As measured, unstrained H2MnO2 (P-3m1) has a volume of 8.20 Å³/atom (300 K, diffraction). With vdW-DF-C09, we obtain for H2MnO2 (C2/m, monoclinic) (-2% biaxial strain in the (001) plane) a mean atomic volume of 8.1 A^3/atom.
Calculations on LaNiNb2O7I (P4/mmm, tetragonal) with r2SCAN meta-GGA yield a mean atomic volume of 14.8 A^3/atom.